Within r2SCAN meta-GGA, monoclinic NaLiSiAs2 (#12) is found to have a calculated band-gap energy of 0.3 eV. Within r2SCAN meta-GGA, hexagonal TiCoIn (#189) is found to have a calculated band-gap energy of 0.0 eV. rhombohedral CaNiPt3O8 (#166) was studied in HSE06 hybrid DFT, where its calculated band-gap energy equals 3.6 eV. tetragonal Rb2KReO4 (#82) was studied in HSE06 hybrid DFT, where its calculated band-gap energy equals 3.2 eV. Within HSE06 hybrid DFT, cubic YMn3Al4O12 (#204) is found to have a calculated band-gap energy of 4.4 eV. La6Al2Ge (P-62m) was studied in r2SCAN meta-GGA, where its calculated band-gap energy equals 0.0 eV. Li4LaCu3F12 (Im-3) was studied in HSE06 hybrid DFT, where its calculated band-gap energy equals 0.0 eV. Within HSE06 hybrid DFT, tetragonal ZrRh4Zn2Ge (#123) is found to have a calculated band-gap energy of 0.0 eV. triclinic BiAs2S4 (#1) was studied in HSE06 hybrid DFT, where its calculated band-gap energy equals 1.8 eV. Within r2SCAN+rVV10, triclinic KCu2InCl8 (#2) is found to have a calculated band-gap energy of 1.2 eV. Within HSE06 hybrid DFT, C13H16N2O5 (P-1) is found to have a calculated band-gap energy of 3.5 eV. Within HSE06 hybrid DFT, triclinic C18H16CuNa2O16 (#2) is found to have a calculated band-gap energy of 3.6 eV. Within HSE06 hybrid DFT, monoclinic TiPd5Au4 (#12) is found to have a calculated band-gap energy of 0.0 eV. Within HSE06 hybrid DFT, rhombohedral NaLiCd2Cl6 (#146) is found to have a calculated band-gap energy of 4.5 eV. Within HSE06 hybrid DFT, triclinic VS2I2 (#2) is found to have a calculated band-gap energy of 2.1 eV. monoclinic Ba2NiPoO6 (#12) was studied in HSE06 hybrid DFT, where its calculated band-gap energy equals 2.1 eV. Within r2SCAN meta-GGA, orthorhombic CrRhPt4 (#70) is found to have a calculated band-gap energy of 0.0 eV. tetragonal Be(OH)2 (#92) was studied in HSE06 hybrid DFT, where its calculated band-gap energy equals 7.5 eV. Li2CaNpF8 (C2) was studied in HSE06 hybrid DFT, where its calculated band-gap energy equals 4.1 eV. Within GW (G₀W₀@r2SCAN), tetragonal ZnSnP2 (#115) is found to have a calculated band-gap energy of 1.4 eV. In the lab, ZnSnP2 (I-42d) shows a band gap of 1.69 eV (295 K, band-to-band photoluminescence). Within r2SCAN meta-GGA, tetragonal SrIn4 (#139) is found to have a calculated band-gap energy of 0.0 eV. Within HSE06 hybrid DFT, orthorhombic Li2CeMnS4 (#74) is found to have a calculated band-gap energy of 1.3 eV. orthorhombic Y2IrSn6 (#65) was studied in r2SCAN meta-GGA, where its calculated band-gap energy equals 0.0 eV. C30H8F10N4 (P-1) was studied in HSE06 hybrid DFT, where its calculated band-gap energy equals 1.8 eV.